DFT results

RuHfSr₂O₆ (#87) was studied in DFT-PBE, where its volume equals 13.1 Å³/atom. Within DFT-PBE, SnSi3Ge4 (Amm2) is found to have a volume of 19.1 Å³/atom. Within MACE-MPA-0 (machine-learned potential), SnO$_2$ (P3$_2$21) is found to have a volume of 19.4 Å³/atom. Experiment gives SnO2 (P42/mnm) a volume of 11.91 Å³/atom (diffraction). Within DFT-PBEsol, In$_2$GaP$_3$ (Imm2) is found to have a volume of 23.5 Å³/atom. Cs2MnH5F (I4mm) was studied in DFT-PBE, where its volume equals 21.0 Å³/atom. Within MACE-MPA-0 (machine-learned potential), WMoSi$_4$ (C2/m) is found to have a volume of 13.5 Å³/atom. Na$_5$Cl$_3$I$_2$ (C2/m) was studied in PW91, where its volume equals 28.1 Å³/atom. Within PET-MAD-S 1.6 (machine-learned potential), ZrSi$_4$GeN$_8$ (I-4) is found to have a volume of 10.7 Å³/atom.